Computed values

Task: estimate the N12-SX result for Al2Si2O7(010) in P21/c (4.7 Å film).
Answer: calculated minimum direct band gap 6.082 eV

Q: What does mBEEF give for K2AuI2Br3 in P1 (remark: doubtful)?
A: The reciprocal of the direction-averaged inverse hole effective mass is 0.305 m0.

Q: What does DFT-LDA give for ordered Al0.75Ga0.25SI in Cm?
A: The electron band mass is 0.47 m0.

Q: What does r2SCAN meta-GGA give for the (100) surface of MoCo3 in Pmmn (4.0 Å film) (remark: doubtful)?
A: The E_vac − E_F is 5.0 eV.

Task: estimate the MN15 result for Bi(Y) in β-YDS (1 in 6).
Answer: calculated largest E_g near the Fermi energy 6.936 eV and calculated electronic gap between occupied and empty levels 6.936 eV

Q: What does optB88-vdW give for BaAlAs2O8 in P-3m1 (remark: doubtful: it includes the strain energy of another functional's geometry)?
A: The formation energy from the elements is -2.0 eV atom⁻¹.

Q: What does DFT (PBEsol) give for SrRuNiO6 in P312?
A: The net magnetic moment μ is 0.2 μB per atom.

Task: estimate the r2SCAN meta-GGA result for VCo3(0001) in R-3m (19.9 Å film) (remark: doubtful).
Answer: specific surface energy 1.6 J m-2

Q: What does HSE06 hybrid DFT give for Sr2CaIn2As4(010) in C2/m (8.5 Å film)?
A: The electron affinity χ is 3.5 eV.

Task: estimate the DFT-LDA result for K2FeRuO6 in R3m.
Answer: net magnetic moment μ 0.1 μB per atom

Task: estimate the HSE06 hybrid DFT result for Au(Mo) (11-fold site) in Mo3Al8 in C2/m (11.1% Au).
Answer: DOS within ~0.4 eV of E_F 0.179 states/eV per atom

Task: estimate the DFT (PBEsol) result for Mg2Co3Ga(10-10) in P63/mmc (8.4 Å film).
Answer: DOS within ~0.2 eV of E_F 0.988 states/eV per atom, degree of spin polarisation around E_F -50.18 % and largest on-site spin moment 1.373 μB

Task: estimate the PET-MAD-S 1.6 (machine-learned potential) result for ZnPbF6 in R-3.
Answer: average volume per atom 14 Å^3/atom
Experimentally, it has a volume of 13.86 Å³/atom (diffraction).

Q: What does r2SCAN meta-GGA give for WAlO4 in Pmmm?
A: The formation energy from the elements is -2.5 eV atom⁻¹.

Task: estimate the r2SCAN+SOC result for InAuCuBi(11-20) in P3m1 (4.3 Å film) (remark: doubtful).
Answer: DOS within ~0.2 eV of E_F 0.537 states/eV per atom

Task: estimate the DFT (PBEsol) result for Sc5Ru4Rh in P4/mmm.
Answer: B_0 155 GPa